Computed values

* Cr2Mo5 (space group C2/m): GGA-PBEsol energy of formation 0.07 eV per atom
* C3H10Cl2N2O4 (space group P-1): HSE06+D3(BJ) volume 9.8 Å³ per atom [experimental value: volume 9.76 Å³/atom (100 K, diffraction)]
* Pt4Ni3PdAu4Ga4 (space group I4mm): HSE density of states within about 0.4 eV of the Fermi level 0.246 states/eV per atom
* Rb2MoOCl5 (space group I4mm), +2% isotropic strain within the (110) plane: PBEsol+U+SOC largest spin moment on one atom 1.002 μB, largest orbital moment on one atom, in size 0.043 μB
* ZrPtS3Se (space group Pm): vdW-DF-cx (remark: doubtful: it includes the strain energy of another functional's geometry) energy of formation -1.10 eV per atom
* Hf3SSe3Te2 (space group Cm): r²SCAN+rVV10 lattice constant a 14.37 Å, lattice constant b 3.807 Å, lattice constant c 9.300 Å, density 7.268 g/cm³, mean distance to the nearest neighbour 2.664 Å, β of the conventional cell 107.8 °
* NbAlMo6 (space group P4/mmm), +4.5% isotropic strain within the (001) plane: PET-OMat-S (machine-learned potential) volume 16.7 Å³ per atom
* Ni3Cu3Ga2 (space group Pmmm): r²SCAN longest distance from Cu to its first shell of neighbours 2.579 Å
* Zr3Ru2Cu (space group P4/mmm): PBEsol+DMFT theoretical band gap 0.00 eV
* U2Fe3Si (space group P63/mmc): BEEF-vdW (remark: doubtful: a missing or small moment may come from starting with too little spin, or none) density of states within about 0.4 eV of the Fermi level 1.562 states/eV per atom
* HfV2C2 (space group C2/m), C2/m ordering: r²SCAN energy of formation -0.65 eV per atom
* K2SrMnV2O8 (space group P-3m1): HSE volume 14.5 Å³ per atom
* SrPdAl3 (space group I4mm): GGA-PBEsol (remark: without LO-TO splitting) top optical phonon 311 cm⁻¹
* ordered Zn0.2Hg0.8Se0.4Te0.6 (space group I-4m2), -1% isotropic strain within the (001) plane: SOGGA energy relative to the unstrained cell 0.880 meV/atom, mean in-plane stress, positive in tension -0.453 GPa
* Zr4CuNi (space group I422): PET-OMat-S (machine-learned potential) bulk modulus 114 GPa
* ordered Hg0.5Mg0.5S (space group R3m): r²SCAN (remark: without LO-TO splitting) top optical phonon 333 cm⁻¹
* TiSiC2 (space group R3m), R3m order with 25% unlike pairs: PET-OMAD-S (machine-learned potential) volume 11.6 Å³ per atom
* KTaO3 (space group Pm-3m), -1% isotropic strain within the (110) plane: LMBJ mean electron mass 0.53 electron masses [experimental value: unstrained KTaO3 (perovskite, Pm-3m): electron mass 0.8 m_e (density-of-states, Seebeck coefficient)]
* 4H-GeC (space group P6_3mc), ε = -4.5% along [0001], all other strain components zero: evGW@r²SCAN theoretical band gap 2.72 eV
* RuPt2AgCu4 (space group R-3m), biaxially strained by +1.5% in the (11-20) plane, cell otherwise fixed: GGA-PBEsol mean distance to the nearest neighbour 2.577 Å, shortest distance from Pt to its first shell of neighbours 2.560 Å, longest distance from Pt to its first shell of neighbours 3.053 Å
* LaTaO4 (space group Pbca): GGA-PBEsol mean electron mass 0.52 electron masses
* HfZr2Se6 (space group P-31m), P-31m order with 33% unlike pairs: rev-vdW-DF2 energy of formation -1.37 eV per atom
* ordered Al0.75Ga0.25PS3Se (space group P1), -0.5% isotropic strain within the (001) plane: GGA-PBEsol theoretical smallest direct gap 1.882 eV
* ordered PtS0.5Se0.5 (space group P-4m2): HSE12s theoretical smallest direct gap 1.687 eV
* GdAuAl4Ge2 (space group R-3m): GGA-PBEsol net moment 0.88 μB per atom
* CHN (space group I4mm), P = 2 GPa: r²SCAN+D3(BJ) median energy of the optical transitions 9.281 eV
* MgCoSn (space group P4/nmm): HSE (remark: doubtful) energy of formation -0.14 eV per atom
* La6YSe8 (space group Fm-3m): r²SCAN Poisson's ratio (Hill average) 0.268, longitudinal speed of sound in a polycrystal 4.336 km/s, transverse speed of sound in a polycrystal 2.442 km/s, elastic Debye temperature 260.7 K
* Cd3Zn3Se5Te (space group P3m1), biaxially strained by +1.6% in the (0001) plane, cell otherwise fixed: M05-2X theoretical band gap 3.70 eV
* Rh2Ag3 (space group R-3m), P = 4 GPa: r²SCAN density of states within about 0.2 eV of the Fermi level 0.872 states/eV per atom
* Mn2Zr2CSi2 (space group I4/mmm): GGA-PBEsol shear modulus (Hill average) 119.0 GPa, Young's modulus (Hill average) 296.0 GPa, elastic constant C11 389.3 GPa, elastic constant C12 137.7 GPa, elastic constant C13 72.60 GPa, elastic constant C33 391.5 GPa
* Nb2Sn3S10 (space group C2/m), applied [010]–[100] shear of +1.5%: HSE06+D3(BJ) (remark: doubtful) hole mass (harmonic mean over directions) 0.879 m_e